Computed values

[r²SCAN] AgAu (#166): compression modulus = 129 GPa
[GGA-PBEsol] Pr2PdSb4 (P-4m2) (remark: 4f levels left out): theoretical band-gap energy = 0.00 eV
[HSE] InNaS2 (#166): V/N = 21.0 Å³/atom [measured: volume = 20.76 Å³/atom (diffraction)]
[r²SCAN] Fr2AuBr5 (P4/mmm) (remark: the magnetic order is undecided): total magnetic moment per atom = 0.00 μB per atom
[r²SCAN] O2PbPd2 (#15), no spin: V/N = 15.3 Å³/atom
[GGA-PBEsol] AlC2LiN4 (#12): formation enthalpy = -0.55 eV atom⁻¹
[HSEsol] AsBr5Ca4 (#12): theoretical direct gap Eg^dir = 2.65 eV, ρ_calc = 3.44 g/cm^3, ΔE vs. competing phases = 2 meV atom⁻¹
[r2SCAN+U+rVV10] MnO7SV (#4) (remark: the magnetic order is undecided): site magnetic moment (max.) = 3.26 Bohr magnetons, magnetization = 0.34 T, energy advantage of parallel spin alignment over the best alternative arrangement = 0.0 meV per magnetic atom
[r²SCAN] Sr2Pt2Cd (Immm): ρ_calc = 9.04 g/cm^3, ΔE vs. competing phases = 1 meV atom⁻¹, E_coh per atom = 4.02 eV atom⁻¹, density of states at the Fermi level = 0.45 per eV per atom
[GGA-PBE] CuGe4P3 (#160): formation enthalpy = -0.04 eV atom⁻¹
[r²SCAN] Fe3Ge2Sb (#191): V/N = 15.8 Å³/atom
[r²SCAN] BF8Nb (#42): total magnetic moment per atom = 0.00 μB per atom
[an optimally tuned hybrid (PBE-based)] AgLi2Sb (#216): tuned SR EXX fraction = 22.2 %, quadratic spread of the Wannier function used to tune the functional = 4.48 Å²
[r2SCAN+rVV10] PbSr2 (#62): compression modulus = 26 GPa
[r2SCAN+rVV10] KAg2PS4 (I-42m): formation enthalpy = -0.59 eV atom⁻¹
[HSE] BiCuLiO4 (#74): theoretical band-gap energy = 1.82 eV